First-principles data

[r²SCAN] scheelite-type HfSiO4 (I41/a) (remark: without LO-TO splitting): highest Γ-point phonon frequency = 900 1/cm; vs experiment: HfSiO4 (I41/amd): highest zone-centre phonon 1018 cm⁻¹ (Raman spectroscopy)
[GGA-PBEsol] potassium tantalum oxide (Pm-3m, #221) (remark: without LO-TO splitting): highest Γ-point phonon frequency = 528 1/cm; vs experiment: highest zone-centre phonon 543 cm⁻¹ (powder, 300 K, infrared reflectivity)
[GGA-PBEsol] BaCuSiZn (R3m, #160) (remark: without LO-TO splitting): highest Γ-point phonon frequency = 306 1/cm
[MACE-MPA-0 (machine-learned potential)] Hf2O7Sc2 (C2/m, #12) (remark: without LO-TO splitting): highest Γ-point phonon frequency = 876 1/cm